Simulation summary

ordered Al0.5Ga0.5As(0 1 0) slab in Cm, monoclinic, 9.9-Å-thick slab
functional: MACE-MPA-0 (machine-learned potential)
surface energy: 0.6 J/m^2

ordered Mg0.5Cd0.5Se(10-10) slab in P63mc, hexagonal, 3.7-Å-thick slab
functional: RPBE
remark: doubtful: it includes the strain energy of another functional's geometry
surface energy: 0.3 J/m^2

AlGaNP(11-20) slab in R3m, rhombohedral, 8.6-Å-thick slab
functional: GGA-PBEsol
mean nearest-neighbour distance: 1.938 Å
film thickness t from the outermost nuclear positions: 7.693 Å
minimum interatomic distance: 1.722 Å

CaHfS3 in R32
functional: r²SCAN
remark: doubtful: it includes the strain energy of another functional's geometry
formation enthalpy: -2.0 eV per atom

beta-ZrSi
functional: GGA-PBEsol
a: 3.728 Å
b-axis lattice constant: 9.879 Å
length of lattice vector c: 3.743 Å
volumetric mass density: 5.749 g/cm³
mean nearest-neighbour distance: 2.577 Å
minimum interatomic distance: 2.431 Å
experiment: a = 3.764, b = 9.917, c = 3.748 Å (diffraction, on the paper's own axes); ZrSi (B27 orthorhombic, Pnma): density = 5.56 g/cm³

WMoO6 in Amm2, sheet, 1 layer
functional: rev-vdW-DF2
remark: doubtful
E_vac − E_VBM: 8.2 eV

CdZn5S3O3 in P3m1
functional: SevenNet-0 (machine-learned potential)
Debye temperature from elastic constants: 287.7 K

CuIr2(1 0 1) slab in I4/mcm, tetragonal, 8.8-Å-thick slab
functional: GGA-PBEsol
density of electronic states g(E) within roughly 0.2 eV on either side of the Fermi level: 1.106 states/eV per atom

LiAg3Cl4 in C2/m, (100) surface, 19.1 Å film
functional: MS2
remark: doubtful: it includes the strain energy of another functional's geometry
surface energy: 0.2 J/m^2

bcc In
functional: GGA-PBE
a: 3.794 Å
volumetric mass density: 6.981 g/cm³
mean nearest-neighbour distance: 3.286 Å
minimum interatomic distance: 3.286 Å
experiment: In (distorted cubic close-packed, I4/mmm): density = 7.29 g/cm³ (298 K)

ZnBe3O4(0 1 0) slab in Amm2, orthorhombic, 6.8-Å-thick slab
functional: PBE+D3
E_vac − E_VBM: 4.3 eV

Cd3Se2Te in P-3m1, trigonal, Bi-on-Te substitution, substituted fraction x = 1/4
functional: r²SCAN
ΔE_sub: 1.2 eV

3R-MoSe2, two-dimensional (2D) nanosheet, 4L
functional: PBE+D3(BJ)
remark: doubtful
E_vac − E_VBM: 5.0 eV

Cu3Au-type Ni3Mn(1 1 1) slab, 4.0-Å-thick slab
functional: GGA-PBEsol
electron work function: 4.9 eV

HgCdSSe(11-20) slab in R3m, rhombohedral, 6.5-Å-thick slab
functional: GGA-PBE
mean nearest-neighbour distance: 2.560 Å
film thickness t from the outermost nuclear positions: 4.809 Å
minimum interatomic distance: 2.490 Å

Ti2ZrN3(10-10) slab in P-3m1, trigonal, 8.0-Å-thick slab
functional: PET-OMat-S (machine-learned potential)
surface energy: 2.4 J/m^2

Sn2SSe2Te in Pm, monoclinic
functional: r2SCAN+D3(BJ)
volume: 27 Å^3/atom

H2Mg2SiO5 in Cm, neutral H vacancy (site 1 of 2), 40-atom cell
functional: GGA-PBEsol
net magnetic moment of the simulation cell (spin only): 1 μ_B

TiSnSe4, two-dimensional (2D) nanosheet
functional: GGA-PBEsol
a: 3.578 Å
b-axis lattice constant: 6.523 Å
thickness t measured between outermost atomic centres: 3.149 Å

TiZrHfSiO8 in I-4m2, tetragonal
functional: GGA-PBE
ε(0): 19

NbVO4 in Pmma, orthorhombic
functional: GGA-PBEsol
density of electronic states g(E) within roughly 0.4 eV on either side of the Fermi level: 0.335 states/eV per atom
spin polarization near the Fermi level: 65.29 %
highest spin magnetic moment among all atomic sites: 1.517 μ_B

PtSeTe in P3m1, trigonal, neutral antisite Pt on the Se sublattice, periodic cell with 27 atoms
functional: GGA-PBEsol
density of electronic states g(E) within roughly 0.4 eV on either side of the Fermi level: 0.312 states/eV per atom

Pd in Fm-3m, (110) surface, 11.0 Å film
functional: optB88-vdW
density of electronic states g(E) within roughly 0.2 eV on either side of the Fermi level: 2.154 states/eV per atom

ZnO, (10-10)-oriented film, approx. thickness 11 Å, Cd instead of the outermost Zn
functional: HSE06@PBE
E_vac − E_VBM: 6.5 eV